First-principles data

SnS [I4/m], (100) surface, 16.6 Å film by rev-vdW-DF2 => electron affinity (EA) 4.04 eV [measured: SnS (orthorhombic (GeS-type, Pnma)): electron affinity 3.78 eV ((100) face, photoemission plus optical absorption)]
Al4Ta2Zr (101) [I4/mmm, No. 139], 12.6 Å film by HSE => work function 4.55 eV
BiSc3S6 (010) [P21/m, No. 11], 7.5 Å film by r2SCAN+rVV10 => valence band maximum below the vacuum level 6.01 eV
Sn3InAg4Ba2 [C222, No. 21], Al atom occupying a Sn lattice site (5-fold site), 1 in 9 by r²SCAN => density of states within about 0.4 eV of the Fermi energy 0.486 states/eV per atom
gamma-indium(II) selenide, Pt atom occupying an In lattice site (site 2 of 2), 1 in 14 by r2SCAN+rVV10 => energy of substitution 2.48 eV
Zn3ZrY2 (10-10) [P-3m1, No. 164], 8.4 Å film by GGA-PBEsol => surface formation energy 1.38 J m-2
IrCo5 [Cm], (010) surface, 6.4 Å film by r²SCAN (remark: doubtful: it includes the strain energy of another functional's geometry) => surface formation energy 2.41 J m-2
In2SnS [I-42d], As substituting for Sn, 1 in 8 by HSE => computed electronic gap between occupied and empty levels 0.000 eV
GaNiV (11-20) [P-6m2, No. 187], 10.1 Å film by r²SCAN => nearest-neighbor distance averaged over all atoms 2.433 Å, slab thickness between the outermost nuclei 8.579 Å, minimum distance between any two atoms 2.283 Å
TiNbWN3 [P3m1], neutral N vacancy (next to 3 Nb and 3 Ti), 24-atom cell, from the pure elements by r²SCAN => defect formation energy 4.63 eV
Sc3Cu2Ga3 [Cmcm], Lu substituting for Sc (next to 4 Cu, 7 Ga and 4 Sc), 1 in 18 by r²SCAN => energy of substitution 0.02 eV
CoRh (10-10) [P-3m1, No. 164], 4.5 Å film by HSE (remark: doubtful: the cells may be in different spin or electronic states, so their differences needn't come from the stated change) => work function 4.54 eV